Simulation summary

r2SCAN run on GeAs (I4mm) finished: volume = 20 Å³ per atom
r2SCAN run on tantalum palladium phosphide TaPd2P2 (P-3m1) finished: volume = 16 Å³ per atom
BEEF-vdW run on Li3Ga (Fm-3m), at 3 GPa finished: volume = 15 Å³ per atom
mBEEF run on Ga3NPSb (P3m1), at 4 GPa finished: volume = 19 Å³ per atom
PBEsol+D3 run on Au4NaKRb2Se2S2 (Imm2) finished: volume = 27 Å³ per atom
HSE06 run on Pb4Si3C (P3m1) finished: volume = 27 Å³ per atom
LDA run on yttrium hafnium boride YHf2B6 (P6/mmm) finished: volume = 10 Å³ per atom
rVV10 run on HfZrSe2Te2 (P-3m1), +1% biaxial strain in the (0001) plane finished: volume = 29 Å³ per atom
PET-OMAD-S (machine-learned potential) run on In2AlGaSe4 (I-42m) finished: volume = 25 Å³ per atom
PBEsol run on BaSrF2 (R-3m), +1.5% biaxial strain in the (0001) plane finished: volume = 28 Å³ per atom
PBEsol run on intermetallic ZrPt2Ni (P4/mmm) finished: volume = 15 Å³ per atom
r2SCAN run on intermetallic VPt (P4/mmm), biaxial ε∥ = +3%, (100) plane finished: volume = 15 Å³ per atom; vs expt.: unstrained VPt (P4/mmm): volume = 14.08 Å³/atom (diffraction)
r2SCAN run on scheelite-type barium tungstate (I41/a) finished: volume = 17 Å³ per atom
optB88-vdW run on B11 CuTi, biaxial ε∥ = -3%, (110) plane finished: volume = 14 Å³ per atom; vs expt.: unstrained CuTi (P4/nmm): volume = 14.22 Å³/atom (diffraction)
PBEsol run on CuAu-I-type Ga2AsSb finished: volume = 26 Å³ per atom
r2SCAN+D4 run on Zn2Mg2STe3 (Pmm2) finished: volume = 28 Å³ per atom
PBEsol run on Sc2HfAlC (P4/mmm) finished: volume = 18 Å³ per atom
HSE06 run on ScInCO (R-3m) finished: volume = 14 Å³ per atom
r2SCAN run on titanium tungsten nitride Ti2W2N3 (I4/mmm) finished: volume = 11 Å³ per atom
OFR2 run on CdCu2GeSSe3 (Cm), under an applied pressure of 2 GPa finished: volume = 21 Å³ per atom
PBEsol run on Ca2OSe (I-42d) finished: volume = 21 Å³ per atom
r2SCAN run on LaAg2Zn2 (Fmmm) finished: volume = 21 Å³ per atom
PET-OMat-S (machine-learned potential) run on magnesium zinc mercury sulfide Mg3Zn2HgS6 (P3m1) finished: volume = 23 Å³ per atom
HSE06 run on Ti3Ge5As (C2) finished: volume = 16 Å³ per atom
LDA run on cesium niobium sulfide CsNbS2 (P-6m2) finished: volume = 21 Å³ per atom
r2SCAN run on gallium scandium aluminum nitride Ga2Sc2AlN5 (R3m), under an applied pressure of 9 GPa finished: volume = 10 Å³ per atom
PBEsol run on silver manganese thallium telluride AgMn2TlTe4 (I-42m) finished: volume = 31 Å³ per atom
TM run on NbV2S3 (R32) finished: volume = 14 Å³ per atom
MACE-MPA-0+D3(BJ) (machine-learned potential) run on Al2Ga2SbAs3 (Pmm2), -0.75% biaxial strain in the (001) plane finished: volume = 24 Å³ per atom
SCAN+rVV10 run on V2Ag2MgBaO8 (P-3) finished: volume = 13 Å³ per atom
LDA run on Mg2SiSn (I4/mmm) finished: volume = 20 Å³ per atom
rVV10 run on intermetallic ScPd2Ag (P4/mmm) finished: volume = 17 Å³ per atom